Computed values

MACE-MPA-0 (machine-learned potential) predicts that strontium titanium oxide (SrTiO3) [P3m1] has a volume of 13 Å³/atom. In experiments on SrTiO3 (Pm-3m), the volume is 11.91 Å³/atom (diffraction).
DFT-PBE gives KBiTe2 [R-3m] a volume of 38 Å³/atom.
PET-OMat-S (machine-learned potential) gives niobium tungsten chromium silicide (NbWCrSi6) [I4mm] a volume of 14 Å³/atom.
MACE-MPA-0 (machine-learned potential) gives Hf3TiN4 [Cmmm] (+2% biaxial strain in the (100) plane) a volume of 11 Å³/atom.
DFT-PBEsol gives L10 CuNi [P4/mmm] (+2% uniaxial strain parallel to [100]) a volume of 11 Å³/atom.
DFT-PBEsol predicts that wurtzite CdO [P63mc] (+1% biaxial strain in the (11-20) plane) has a volume of 16 Å³/atom. Experiment gives unstrained CdO (Fm-3m) a volume of 12.95 Å³/atom (diffraction).
WC gives intermetallic Li2CuBi [Fm-3m] (pressure: 8 GPa) a volume of 15 Å³/atom.
rigid-ion Morse (force field) gives barium copper oxide (BaCu2O2) [I41/amd] (remark: doubtful: it relaxed to a cell whose proportions differ from the given one's by over 8%) a volume of 16 Å³/atom. In experiments on it, the volume is 16.48 Å³/atom (diffraction).
DFT-r2SCAN predicts that intermetallic Fe7Ru [P-6m2] (pressure: 4 GPa) (remark: doubtful) has a volume of 10 Å³/atom.
MACE-MPA-0 (machine-learned potential) gives rhodium iridium oxide (RhIr3O8) [Cmmm] (-1% isotropic strain within the (001) plane) a volume of 11 Å³/atom.
r²SCAN+D3(BJ)-ATM gives Al2NP [R3m] (+0.8% uniaxial strain along [1-100]) a volume of 15 Å³/atom.
SCAN predicts that titanium nickel silicide (Ti3NiSi8) [Pm-3m] has a volume of 16 Å³/atom.
DFT-PBEsol gives W2MoCrC4 [Pmm2] (-0.5% biaxial strain in the (001) plane) a volume of 10 Å³/atom.
PET-OMat-S (machine-learned potential) gives C15 NbCo2 [Fd-3m] (+1.5% biaxial strain in the (001) plane) a volume of 13 Å³/atom. As measured, unstrained NbCo2 (Fd-3m) has a volume of 12.95 Å³/atom (diffraction).
DFT-PBEsol predicts that GeSi3O8 [C2] (+2.4% uniaxial strain parallel to [010]) has a volume of 15 Å³/atom.
MACE-MPA-0 (machine-learned potential) gives strontium calcium lead oxide (SrCaPb2O6) [I-42m] a volume of 15 Å³/atom.